When fct CoPt is calculated with DFT-PBE, the volume is 13 Å3/atom. In the lab, it shows a volume of 13.34 Å³/atom (diffraction).

When SnGeN2 (I-42d) is calculated with DFT-PBE, the volume is 15 Å3/atom.

When rock-salt VC (Fm-3m, cubic) is calculated with DFT-PBEsol, the volume is 9 Å3/atom. When it is measured, the volume is 9.14 Å³/atom (diffraction).

We ran DFT-PBEsol on Sr2Pb2ZrSnTi2O12 (I4mm, tetragonal) and found that its volume is 13 Å3/atom.

When TiNbCo4 (R-3m, rhombohedral) is calculated with PET-OMat-S (machine-learned potential), the volume is 12 Å3/atom.

We ran PET-OMAD-S (machine-learned potential) on In2AlAs3 (I-4m2, tetragonal) and found that its volume is 26 Å3/atom.

When Ag5CuSn2 (Pmm2, orthorhombic) (-3% uniaxial strain parallel to [100]) is calculated with DFT-PBE, the volume is 19 Å3/atom.

We ran PET-OMat-S (machine-learned potential) on K2Mn2O3 (P2_1/c, monoclinic) ((100) biaxial strain, ε = -2.25%) and found that its volume is 17 Å3/atom.

We ran DFT-r2SCAN on tetragonal WB ((001) biaxial strain, ε = +0.8%) and found that its volume is 10 Å3/atom. When unstrained WB (I41/amd) is measured, the volume is 10.27 Å³/atom (diffraction).

We ran DFT (LDA) on MgSnN2 (R3m, rhombohedral) and found that its volume is 14 Å3/atom.

We ran PET-OMat-S (machine-learned potential) on FeB-type TiSi (Pnma, orthorhombic) and found that its volume is 15 Å3/atom.

When HfZrSnS6 (P3m1) is calculated with rev-vdW-DF2, the volume is 22 Å3/atom.